GGA-PBEsol predicts that TiPd2In (P4/mmm) has a ρ_ab (phonon-limited, 300 K) of 39.84 micro-ohm cm, a phonon-induced electrical resistivity in the c direction at room temperature of 52.58 micro-ohm cm, an electron-phonon coupling parameter of 0.554 and an electronic MFP λ_e (T = 300 K) of 5.648 nm.

r²SCAN gives TaHfWMo (P4mm) (in the TaNbWMo lattice) a ρ_ab (phonon-limited, 300 K) of 12.60 micro-ohm cm, a phonon-induced electrical resistivity in the c direction at room temperature of 13.40 micro-ohm cm, an electron-phonon coupling parameter of 0.747 and an electronic MFP λ_e (T = 300 K) of 4.806 nm.

GGA-PBEsol predicts that LaAl3 (R-3m) has a ρ_ab (phonon-limited, 300 K) of 56.73 micro-ohm cm, a phonon-induced electrical resistivity in the c direction at room temperature of 62.51 micro-ohm cm, an electron-phonon coupling parameter of 0.660 and an electronic MFP λ_e (T = 300 K) of 3.730 nm.

r²SCAN predicts that ScV2Ga4 (I4/mmm) has a ρ_ab (phonon-limited, 300 K) of 30.41 micro-ohm cm, a phonon-induced electrical resistivity in the c direction at room temperature of 25.55 micro-ohm cm, an electron-phonon coupling parameter of 0.274 and an electronic MFP λ_e (T = 300 K) of 6.751 nm.

r²SCAN predicts that TaMo7 (P4/mmm) has a ρ_ab (phonon-limited, 300 K) of 6.869 micro-ohm cm, a phonon-induced electrical resistivity in the c direction at room temperature of 7.133 micro-ohm cm, an electron-phonon coupling parameter of 0.267 and an electronic MFP λ_e (T = 300 K) of 15.80 nm.

r²SCAN gives K (Im-3m) (+2% biaxial strain in the (001) plane, other dimensions held) a ρ_ab (phonon-limited, 300 K) of 4.394 micro-ohm cm, a phonon-induced electrical resistivity in the c direction at room temperature of 4.333 micro-ohm cm, an electron-phonon coupling parameter of 0.125 and an electronic MFP λ_e (T = 300 K) of 53.97 nm. When unstrained K (Im-3m) is measured, the resistivity is 6.15 μΩ cm (DC), the resistivity is 7.2 μΩ cm (polycrystal, 293 K, handbook value) and the electron–phonon coupling constant is 0.13 (empirical, from tunnelling, Tc and specific heat).

r²SCAN predicts that WP (P-6m2) has a ρ_ab (phonon-limited, 300 K) of 12.54 micro-ohm cm, a phonon-induced electrical resistivity in the c direction at room temperature of 7.548 micro-ohm cm, an electron-phonon coupling parameter of 0.311 and an electronic MFP λ_e (T = 300 K) of 10.64 nm. When WP (Pnma) is measured, the electron–phonon coupling constant is 0.453 (single crystal, by McMillan's formula, McMillan formula). When WP (orthorhombic MnP-type (B31), Pnma) is measured, the resistivity is 40 μΩ cm (single crystal, 295 K, four-probe resistivity).

r²SCAN predicts that Ta3NbTi2C6 (P3m1) has a ρ_ab (phonon-limited, 300 K) of 22.44 micro-ohm cm, a phonon-induced electrical resistivity in the c direction at room temperature of 23.34 micro-ohm cm, an electron-phonon coupling parameter of 0.678 and an electronic MFP λ_e (T = 300 K) of 4.609 nm.